formula  space group  system  functional  remark  result  experimental value
cubic barium zirconate  -  (110)-plane biaxial strain: +2%  PBE0  -  computed min. direct gap 5.423 eV  unstrained BaZrO3 (cubic perovskite, Pm-3m): smallest direct gap 4.86 eV (UV-visible transmittance)
lithium hexafluoroarsenate (LiAsF6)  R-3  -  HSE06@PBE  -  computed bandgap energy 7.81 eV  -
Ge3Si3N8  Pm  +1.5% biaxial strain in the (001) plane, other dimensions held  HSE06@PBE  -  computed bandgap energy 4.52 eV  -
CoNiSnSi  P4mm  -1% biaxial strain in the (001) plane  PBEsol+SOC  doubtful  density of states within about 0.2 eV of the Fermi energy 0.530 states/eV per atom  -